Crystal, Symmetry, System, Functional, Remark, Result, observed
Pd3P2S8, P-3m1, -, DFT-LDA, -, calculated widest gap near the Fermi level 1.367 eV; calculated gap between filled and empty levels 1.367 eV, band gap = 2.12 eV
MgHgZn2S4, P3m1, "neutral Hg vacancy, 32-atom cell", HSE, "doubtful: the moment doesn't fit the electron count, so bands are partly filled on this k-mesh", calculated widest gap near the Fermi level 1.836 eV; calculated gap between filled and empty levels 0.000 eV; net spin moment of the cell 1 μB; largest spin moment on one atom 0.216 μB, -